First-principles data

Compound	Symmetry	Case	Theory	Remark	Result	observed
Ge7 Si1 Sn4	#156	-	LDA	-	unit-cell parameter a 4.133 Å; lattice parameter c 20.68 Å; volumetric mass density 5.488 g/cm3; mean NN distance 2.518 Å; smallest first-neighbour distance of tin 2.568 Å; largest Sn–ligand distance in the first coordination shell 2.706 Å	-
Al3 As2 P1	#156	-	PBE	-	unit-cell parameter a 3.999 Å; lattice parameter c 19.59 Å; volumetric mass density 3.204 g/cm3; mean NN distance 2.431 Å; smallest first-neighbour distance of phosphorus 2.387 Å; largest P–ligand distance in the first coordination shell 2.426 Å	-
CdZn5S5Se	P3m1	+2% biaxial strain in the (11-20) plane	PBE	-	unit-cell parameter a 3.974 Å; lattice parameter c 19.78 Å; volumetric mass density 4.241 g/cm3; mean NN distance 2.403 Å; smallest first-neighbour distance of selenium 2.457 Å; largest Se–ligand distance in the first coordination shell 2.508 Å	-
Ag2 Cu3 Ni1 Sn2	#6	-	PBE	-	unit-cell parameter a 5.025 Å; cell parameter along the b axis 4.460 Å; lattice parameter c 5.696 Å; volumetric mass density 9.145 g/cm3; mean NN distance 2.658 Å; lattice parameter β (conventional cell) 92.27 °	-
ordered SrZr$_{0.5}$Ti$_{0.5}$O$_3$	#123	at 3 GPa	PBE	-	unit-cell parameter a 5.691 Å; lattice parameter c 4.060 Å; volumetric mass density 5.181 g/cm3; mean NN distance 2.153 Å; smallest first-neighbour distance of oxygen 1.949 Å; largest O–ligand distance in the first coordination shell 2.075 Å	-
Se4 Ta1 W1	#187	-	PBE+D3(BJ)	-	unit-cell parameter a 3.353 Å; lattice parameter c 12.69 Å; volumetric mass density 9.146 g/cm3; mean NN distance 2.565 Å; smallest first-neighbour distance of selenium 2.549 Å; largest Se–ligand distance in the first coordination shell 2.581 Å	W0.50Ta0.50Se2 (alloy, CdCl2 type, R-3m): density 8.999 g/cm³ (powder, X-ray density)
Ta2O5	Pbam	-1% biaxial strain in the (001) plane	PBEsol	-	unit-cell parameter a 5.646 Å; cell parameter along the b axis 11.84 Å; lattice parameter c 3.560 Å; volumetric mass density 6.168 g/cm3; mean NN distance 1.863 Å; smallest first-neighbour distance of oxygen 1.819 Å	unstrained Ta2O5 (phase not stated): density 8.02 g/cm³
In2Ga4PAs5	Pm	-	PBE	-	unit-cell parameter a 7.183 Å; cell parameter along the b axis 4.141 Å; lattice parameter c 10.13 Å; volumetric mass density 5.035 g/cm3; mean NN distance 2.482 Å; lattice parameter β (conventional cell) 90.09 °	-
Ge1 O4 Ti1	#113	-1.6% biaxial strain in the (001) plane	PBE	-	unit-cell parameter a 4.478 Å; lattice parameter c 5.999 Å; volumetric mass density 5.093 g/cm3; mean NN distance 1.919 Å; smallest first-neighbour distance of oxygen 1.912 Å; largest O–ligand distance in the first coordination shell 1.972 Å	-
ordered Sn$_{0.1}$Si$_{0.9}$	#119	-0.5% uniaxial strain along [001]	PBEsol	-	unit-cell parameter a 3.923 Å; lattice parameter c 27.61 Å; volumetric mass density 2.902 g/cm3; mean NN distance 2.382 Å; smallest first-neighbour distance of silicon 2.359 Å; largest Si–ligand distance in the first coordination shell 2.533 Å	-
Cs2 Fe1 Mn1 S4	#44	-3% biaxial strain in the (001) plane	PBE	not the ground state	unit-cell parameter a 6.987 Å; cell parameter along the b axis 11.79 Å; lattice parameter c 5.488 Å; volumetric mass density 3.710 g/cm3; mean NN distance 2.493 Å; smallest first-neighbour distance of iron 2.210 Å	-
ordered Hf$_{0.25}$Ti$_{0.75}$O$_2$	#65	+0.5% biaxial strain in the (001) plane	PBEsol	-	unit-cell parameter a 6.584 Å; cell parameter along the b axis 6.625 Å; lattice parameter c 6.007 Å; volumetric mass density 5.705 g/cm3; mean NN distance 1.959 Å; smallest first-neighbour distance of titanium 1.938 Å	-
ordered In$_{1.5}$Al$_{0.5}$BN$_3$	#8	at 5 GPa	r2SCAN	-	unit-cell parameter a 11.98 Å; cell parameter along the b axis 3.115 Å; lattice parameter c 7.192 Å; volumetric mass density 6.094 g/cm3; mean NN distance 1.731 Å; smallest first-neighbour distance of nitrogen 1.487 Å	-
Al1 Co1 Pt1 Ti1	#47	-	PBE	-	unit-cell parameter a 3.380 Å; cell parameter along the b axis 4.013 Å; lattice parameter c 4.148 Å; volumetric mass density 9.707 g/cm3; mean NN distance 2.623 Å	-
I6 K1 Pt1 Rb1	#216	+0.75% uniaxial strain along [111]	PBEsol	-	unit-cell parameter a 11.12 Å; volumetric mass density 5.227 g/cm3; mean NN distance 2.947 Å; smallest first-neighbour distance of potassium 3.920 Å; largest K–ligand distance in the first coordination shell 3.951 Å; average Poisson strain -0.179 %	-
Au3 Pd2 Pt2 Rh1	#10	-3% biaxial strain in the (001) plane	PBE	-	unit-cell parameter a 4.790 Å; cell parameter along the b axis 2.743 Å; lattice parameter c 9.722 Å; volumetric mass density 17.14 g/cm3; mean NN distance 2.743 Å; smallest first-neighbour distance of gold 2.743 Å	-
ordered Na$_{0.5}$Li$_{0.5}$CrF$_4$	#71	-	PBEsol	-	unit-cell parameter a 6.055 Å; cell parameter along the b axis 6.562 Å; lattice parameter c 7.147 Å; volumetric mass density 3.344 g/cm3; mean NN distance 1.929 Å; smallest first-neighbour distance of chromium 1.868 Å	-
Ge2 Mg1 O4 Sn1	#99	-	rVV10	-	unit-cell parameter a 3.817 Å; lattice parameter c 8.856 Å; volumetric mass density 4.535 g/cm3; mean NN distance 2.089 Å; smallest first-neighbour distance of germanium 2.124 Å; largest Ge–ligand distance in the first coordination shell 2.141 Å	-
In2Ga2SSe3	P3m1	-3% biaxial strain in the (0001) plane	PBE+D3(BJ)	-	unit-cell parameter a 3.738 Å; lattice parameter c 16.51 Å; volumetric mass density 5.302 g/cm3; mean NN distance 2.513 Å; smallest first-neighbour distance of sulfur 2.394 Å; largest S–ligand distance in the first coordination shell 2.394 Å	-
Cs1 Lu1 O6 Ti2	#38	at 4.5 GPa	r2SCAN	-	unit-cell parameter a 7.649 Å; cell parameter along the b axis 5.608 Å; lattice parameter c 5.700 Å; volumetric mass density 6.786 g/cm3; mean NN distance 2.007 Å; smallest first-neighbour distance of cesium 2.804 Å	-
AlIn3PAs3	Pm	at 4.5 GPa	PBE	-	unit-cell parameter a 5.852 Å; cell parameter along the b axis 4.152 Å; lattice parameter c 8.299 Å; volumetric mass density 5.165 g/cm3; mean NN distance 2.479 Å; smallest first-neighbour distance of phosphorus 2.347 Å	-
Nb1 W2	#139	+1.6% biaxial strain in the (001) plane	PBE	-	unit-cell parameter a 3.267 Å; lattice parameter c 9.570 Å; volumetric mass density 14.98 g/cm3; mean NN distance 2.790 Å; smallest first-neighbour distance of tungsten 2.773 Å; largest W–ligand distance in the first coordination shell 2.824 Å	-
WMoSe2Te2	P21/m	-	PBE+D3(BJ)	-	unit-cell parameter a 6.093 Å; cell parameter along the b axis 3.363 Å; lattice parameter c 13.46 Å; volumetric mass density 8.403 g/cm3; mean NN distance 2.622 Å; lattice parameter β (conventional cell) 96.81 °	-
Pt7NiGe3Si5	Pm	-2.4% biaxial strain in the (001) plane	PBEsol	-	unit-cell parameter a 5.431 Å; cell parameter along the b axis 3.516 Å; lattice parameter c 12.36 Å; volumetric mass density 12.54 g/cm3; mean NN distance 2.402 Å; smallest first-neighbour distance of platinum 2.383 Å	-
Tl2SnTe3	C2/m	-	rev-vdW-DF2	-	unit-cell parameter a 24.36 Å; cell parameter along the b axis 4.364 Å; lattice parameter c 8.036 Å; volumetric mass density 7.090 g/cm3; mean NN distance 2.996 Å; lattice parameter β (conventional cell) 93.46 °	Tl2SnTe3 (orthorhombic, Pnma): density 7.6 g/cm³ (calculated from lattice parameters, X-ray density)
CsBiRe2O8	P-3m1	-	r2SCAN	-	unit-cell parameter a 5.915 Å; lattice parameter c 8.680 Å; volumetric mass density 5.318 g/cm3; mean NN distance 1.941 Å; smallest first-neighbour distance of oxygen 1.743 Å; largest O–ligand distance in the first coordination shell 1.786 Å	-
CuAu-ordered AlGaAs2	P-4m2	-	PBE	-	unit-cell parameter a 4.062 Å; lattice parameter c 5.736 Å; volumetric mass density 4.325 g/cm3; mean NN distance 2.484 Å	-
LiCo6P4	P-6m2	-2% biaxial strain in the (11-20) plane	PBE	-	unit-cell parameter a 6.463 Å; lattice parameter c 3.263 Å; volumetric mass density 6.696 g/cm3; mean NN distance 2.229 Å; smallest first-neighbour distance of cobalt 2.141 Å; largest Co–ligand distance in the first coordination shell 2.627 Å	-
β-cristobalite silicon(IV) oxide	#122	+0.5% biaxial strain in the (001) plane	PBE	-	unit-cell parameter a 5.067 Å; lattice parameter c 7.369 Å; volumetric mass density 2.110 g/cm3; mean NN distance 1.626 Å; smallest first-neighbour distance of silicon 1.626 Å; largest Si–ligand distance in the first coordination shell 1.626 Å	unstrained SiO2 (phase not stated): density 2.65 g/cm³ (crystalline); unstrained SiO2 (β-cristobalite, I-42d): a = 5.07, c = 7.17 Å
Hf1 La2 O6 Pb1	#148	-	r2SCAN	-	unit-cell parameter a 6.179 Å; lattice parameter c 14.68 Å; volumetric mass density 7.793 g/cm3; mean NN distance 2.188 Å; smallest first-neighbour distance of oxygen 2.091 Å; largest O–ligand distance in the first coordination shell 2.091 Å	-
Ni2Ge	P63/mmc	-	r2SCAN	-	unit-cell parameter a 3.981 Å; lattice parameter c 5.031 Å; volumetric mass density 9.138 g/cm3; mean NN distance 2.371 Å	a = 3.95, c = 5.04 Å (NiAs type)
B1 hafnium(IV) carbide	-	-	PBEsol	-	unit-cell parameter a 4.605 Å; volumetric mass density 12.96 g/cm3; mean NN distance 2.302 Å; closest interatomic contact involving hafnium 2.302 Å	a = 4.64 Å (powder, X-ray diffraction), density 12.6 g/cm³ (theoretical density)